Calculated properties

compound	space group	case	theory	remark	result	experiment
IrMoSi	P-62m	-	WC	-	DOS near E_F (about ±0.2 eV) 0.900 states/eV per atom	-
tetragonal V₂ZnO₄	-	-	MS0	-	DOS near E_F (about ±0.4 eV) 0.405 states/eV per atom; largest atomic spin magnetic moment 1.751 μ_B	ordered moment = 0.65 μB (for V, 1.8 K, neutron powder diffraction)
HfSe₂ (hafnium diselenide)	Pa-3	-	r2SCAN+D3(BJ)	-	Voigt–Reuss–Hill shear modulus 39.97 GPa; VRH-averaged elastic modulus E 105.7 GPa; E − E(Pnma) 46.68 meV per atom; ν (Hill average) 0.322; longitudinal acoustic velocity (polycrystalline average) 4.365 km/s	-
Co₂CuFeLa₄Ge₈	Cm	at 5 gigapascals	vdW-DF2	-	DOS near E_F (about ±0.4 eV) 0.560 states/eV per atom	-
SnIn₂Ag₄	R-3m	-	DFT-r2SCAN	doubtful: it includes the strain energy of another functional's geometry	E_f 0.07 eV atom⁻¹	-
BiInRb₂I₆	R3	-	MACE-MPA-0 (machine-learned potential)	-	E_f -1.06 eV atom⁻¹	-
ScPO₄ (scandium orthophosphate)	Cmcm	-	DFT-PBEsol	-	E_f -2.96 eV atom⁻¹	-
Sn₂In₂Au₅	P-3m1	at 0.5 gigapascals	DFT (LDA)	doubtful: it relaxed to a cell whose proportions differ from the given one's by over 8%	volume 20.3 Å3/atom	-
YCrNi6	P4/mmm	-	DFT (LDA)	-	longitudinal acoustic velocity (polycrystalline average) 5.858 km/s; speed of sound (shear waves, polycrystal) 3.064 km/s; θ_D^el 449.7 K	-
CoPtNi2Si4	Fmm2	I4mm order with 100% unlike pairs	DFT-HSE06	-	theoretical band gap E_g 0.00 eV	-
CuAg₂PO₄	P1	[001] axis strained uniaxially by +0.8%	DFT-r2SCAN	-	conduction-band effective mass 0.93 m_e	-
Zn3TlFeO6	R3m	-	DFT-r2SCAN	doubtful	volume 12.3 Å3/atom	-